Calculated properties

Experiment gives K2ZnP2O7 (P42/mnm) a volume of 14.56 Å³/atom (diffraction). r2SCAN predicts that dipotassium zinc diphosphate (space group P4_2/mnm) has a volume of 15 Å³/atom.
r2SCAN gives GaPdY2 (space group Amm2) a volume of 23 Å³/atom.
r2SCAN predicts that Ba3LaN6Pa2 (space group C2/m) has a volume of 19 Å³/atom.
r2SCAN+rVV10 gives Sb2TeS2 (space group R-3m) a volume of 27 Å³/atom.
r2SCAN+U gives quadruple perovskite CaCu3Fe4O12 (space group Im-3) a volume of 10 Å³/atom.
r2SCAN predicts that Pd3As2 (space group Ibam) has a volume of 17 Å³/atom.
r2SCAN gives AlCoMnPt (space group F-43m) a volume of 13 Å³/atom.
r2SCAN gives TiVZn2 (space group P4/mmm) a volume of 15 Å³/atom.
r2SCAN+rVV10 predicts that Li2Pb2S6U (space group C2/m) has a volume of 24 Å³/atom.
r2SCAN predicts that Ca2LaNiPt8 (space group R-3m) has a volume of 18 Å³/atom.
r2SCAN+rVV10 gives Sr4EuCl10 (space group I4/mmm) a volume of 28 Å³/atom.
r2SCAN gives CoCr2Te4 (space group C2/m) a volume of 23 Å³/atom.
r2SCAN predicts that AlGe3La2Pt4 (space group P-4m2) has a volume of 19 Å³/atom.
r2SCAN predicts that Y2AuIn8 (space group P4/mmm) has a volume of 25 Å³/atom.
r2SCAN predicts that CrFe3 (space group Fm-3m) has a volume of 12 Å³/atom.
r2SCAN+rVV10 predicts that HfRb3S8Sc3 (space group R-3m) has a volume of 25 Å³/atom.
r2SCAN predicts that La3Si5 (space group P-62c) has a volume of 24 Å³/atom.
In the lab, CsNH2SO3 (P21/c) shows a volume of 14.83 Å³/atom (298 K, diffraction). r2SCAN gives caesium sulfamate (space group Pnma) a volume of 15 Å³/atom.
r2SCAN+rVV10 predicts that NaPb2LaS4 (space group I4/mmm) has a volume of 26 Å³/atom.
r2SCAN+rVV10 gives CaSb3 (space group P-1) a volume of 30 Å³/atom.
r2SCAN+U gives F6K3Pu (space group P2_1/c) a volume of 19 Å³/atom.
r2SCAN predicts that AlAuBa2Zn6 (space group C2/m) has a volume of 23 Å³/atom.
r2SCAN predicts that Si3Ti13 (space group Pmm2) has a volume of 16 Å³/atom.
r2SCAN+U predicts that CuO12Pu3Rb2 (space group P-1) has a volume of 17 Å³/atom.